First-principles data

| compound | symmetry | case | theory | V/N [Å³/atom] | experimental value |
|---|---|---|---|---|---|
| Nb₃IrPd₂ | P4/mmm, tetragonal | - | DFT-r2SCAN | 16.0 | - |
| Ag₂ZnGeSe₄ | I4̄2m, tetragonal | - | DFT (LDA) | 23.6 | - |
| SiSSe | I2₁2₁2₁, orthorhombic | - | rSCAN | 24.3 | - |
| Nb₃Zn | Pm3̄m, cubic | - | DFT-r2SCAN | 17.0 | - |
| sodium bismuth sulfide | R3̄m, rhombohedral | - | BEEF-vdW | 24.5 | - |
| Pb₃Sn₂S₂Se₃ | R3m, rhombohedral | biaxial ε∥ = -0.5%, (112̄0) plane | SevenNet-0 (machine-learned potential) | 27.9 | - |
| zinc sulfide | P3m1, trigonal | biaxial ε∥ = -1%, (101̄0) plane | DFT-PBEsol | 19.0 | unstrained ZnS (4-layer polytype, P63mc): volume 19.81 Å³/atom (diffraction) |
| Mg₃ZnO₄ | Pmmm, orthorhombic | under uniaxial strain of -2% in the [010] direction | DFT-PBEsol | 9.4 | - |
| Y2HfTi3Ir4 | C222 | - | DFT-r2SCAN | 19.8 | - |
| Sc₆CuAuIn₄ | I4/mmm, tetragonal | biaxial ε∥ = +3%, (001) plane | DFT-r2SCAN | 21.3 | - |
| Zn₃Cd₂In₂S₈ | F222, orthorhombic | biaxial ε∥ = -1.2%, (001) plane | DFT-PBEsol | 22.3 | - |
| MgBeGe₂P₄ | I4̄, tetragonal | biaxial ε∥ = -3.6%, (001) plane | rSCAN | 18.8 | - |
| Bi₃SbO₄F₄ | Cm, monoclinic | - | SevenNet-0+D3(BJ) (machine-learned potential) | 14.5 | - |
| Nb5Pb | P2/m | - | r2SCAN+rVV10+SOC | 18.7 | - |
| SrGaN | P4/nmm, tetragonal | - | DFT-r2SCAN | 18.7 | - |
| SrPdP | P6₃/mmc, hexagonal | - | DFT-PBEsol | 21.4 | - |
| tungsten ditelluride | R3m, rhombohedral | biaxial ε∥ = -1.5%, (0001) plane | DFT (LDA) | 23.7 | - |
| silver phosphate | P3̄m1, trigonal | under uniaxial strain of -0.5% in the [112̄0] direction | DFT-HSE06 | 14.5 | unstrained Ag3PO4 (P-43n): volume 13.68 Å³/atom (diffraction) |
| CaMgGe | Pnma | - | DFT-r2SCAN | 23.1 | - |
| AgIrS₂ | P3̄m1, trigonal | - | r2SCAN+D3(BJ)-ATM | 17.3 | - |
| LiReCl₆ | C2/m, monoclinic | - | r2SCAN+rVV10 | 22.8 | - |
| MgCdS₂ | P4̄m2, tetragonal | - | BLYP | 25.5 | - |
| V₂In | I4/mmm, tetragonal | - | TPSS | 15.8 | - |
| BeHgZnSe₃ | Imm2, orthorhombic | - | DFT-PBEsol | 22.3 | - |